Computed values

Rh in Fm-3m was studied in GGA-PBE, where its density of states within about 0.2 eV of the Fermi level equals 1.288 states/eV per atom and its mean Fermi velocity equals 6.142 10⁵ m/s.
ZrSi4C5 in R3m was studied in GGA-PBE, where its hole mass (harmonic mean over directions) equals 0.361 m_e.
ordered AlP0.5Sb0.5 in P4/mmm was studied in PBEsol+SOC, where its density of states within about 0.2 eV of the Fermi level equals 0.496 states/eV per atom and its mean Fermi velocity equals 5.969 10⁵ m/s.
Within r²SCAN, GeSi7 in Pmm2 is found to have a hole mass (harmonic mean over directions) of 0.206 m_e.
monoclinic disilver telluride ((001) plane strained biaxially by +1.5%) was studied in SevenNet-l3i5 (machine-learned potential), where its energy relative to the unstrained cell equals 1.922 meV/atom and its mean in-plane stress, positive in tension equals 0.844 GPa.
TiTaRu2 in P4/mmm was studied in GGA-PBEsol, where its density of states within about 0.2 eV of the Fermi level equals 0.774 states/eV per atom, its mean Fermi velocity equals 3.463 10⁵ m/s, its shear modulus (Hill average) equals 85.97 GPa, its Young's modulus (Hill average) equals 231.5 GPa, its elastic constant C11 equals 378.9 GPa and its elastic constant C12 equals 154.0 GPa.
Pt3PdGeSi3 in Pm ((001) plane strained biaxially by -0.8%) was studied in GGA-PBE, where its volume equals 15.6 Å³/atom.
ScLaBiFeO6 in R3 was studied in BLYP, where its largest spin moment on one atom equals 3.886 μB.
ordered Sn0.125Si0.875 in I-42m was studied in HSE06@PBE, where its calculated smallest direct gap equals 1.149 eV.
Within GGA-PBE, TiTa4NbC6 in Cm (uniaxial strain ε = -3% along [010]) is found to have a longest distance from C to its first shell of neighbours of 2.277 Å and a mean transverse strain of 0.721 %.
When Al0.5In0.5N (alloy, wurtzite, P63mc) is measured, the optical gap is 2.56 eV (film, sputtered on sapphire, degenerate n-type 10^20-10^21 cm-3, Burstein-Moss shifted). Within PBE0@PBE, InAlN2 in P3m1 (-1.5% uniaxial strain along [0001]) is found to have a calculated smallest direct gap of 2.805 eV.
Within TPSS, CsAgO in I4/mmm is found to have a mean electron mass of 0.45 m_e.
Within GGA-PBE, ordered Ge0.5Si0.5O2 in P21 ((100) plane strained biaxially by -2.4%) (remark: doubtful) is found to have a mean distance to the nearest neighbour of 1.685 Å, a shortest distance from Ge to its first shell of neighbours of 1.768 Å and a longest distance from Ge to its first shell of neighbours of 1.781 Å.
TaW2Nb in Pmmm was studied in LDA, where its density of states within about 0.2 eV of the Fermi level equals 0.624 states/eV per atom and its mean Fermi velocity equals 7.048 10⁵ m/s.
delafossite PdCoO2 in R-3m (+2.4% uniaxial strain along [11-20], other dimensions held) was studied in GGA-PBE (remark: doubtful), where its density of states within about 0.2 eV of the Fermi level equals 0.220 states/eV per atom.
Hf2ZrGeO8 in P2/m (-1% biaxial strain in the (001) plane) was studied in HSE06@PBE, where its calculated band gap equals 4.46 eV.
Zn2SiGeP4 in Pc was studied in LDA, where its mean electron mass equals 0.41 m_e.
Within GFN1-xTB (tight binding), anatase TiO2 in I41/amd is found to have an energy relative to the Pnma structure of -56.21 meV/atom.
ordered RuGe0.25Si0.75 in R3 ((11-20) plane strained biaxially by +1.2%) was studied in GGA-PBEsol, where its lattice constant c equals 8.352 Å, its density equals 8.695 g/cm³, its mean distance to the nearest neighbour equals 2.396 Å, its shortest distance from Si to its first shell of neighbours equals 2.381 Å, its longest distance from Si to its first shell of neighbours equals 3.005 Å and its strain normal to the (11-20) plane equals -0.855 %.
Measurements on CuSe (P63/mmc) find a volume of 19.31 Å³/atom (diffraction). Within rev-vdW-DF2, CuSe (cupric selenide) in F-43m is found to have a volume of 20.5 Å³/atom.
In experiments on Cd0.25Zn0.75S (alloy, P63mc), the band gap is 3.2 eV (film, optical absorption). ordered Cd0.25Zn0.75S in Pm was studied in PBE0@PBE, where its calculated smallest direct gap equals 3.695 eV.
Within GGA-PBEsol, Ge2STe in Pm (+2% biaxial strain in the (001) plane, other dimensions held) is found to have an energy relative to the unstrained cell of 6.268 meV/atom and a mean in-plane stress, positive in tension of 2.076 GPa.
Within MACE-MPA-0 (machine-learned potential), Zr2TiVSi4 in Pmm2 (at 3 GPa) is found to have a volume of 15.9 Å³/atom.
Within SevenNet-0 (machine-learned potential), Pb2SrCaTi4O12 in I4/mmm (remark: without LO-TO splitting) is found to have a top optical phonon of 798 cm-1.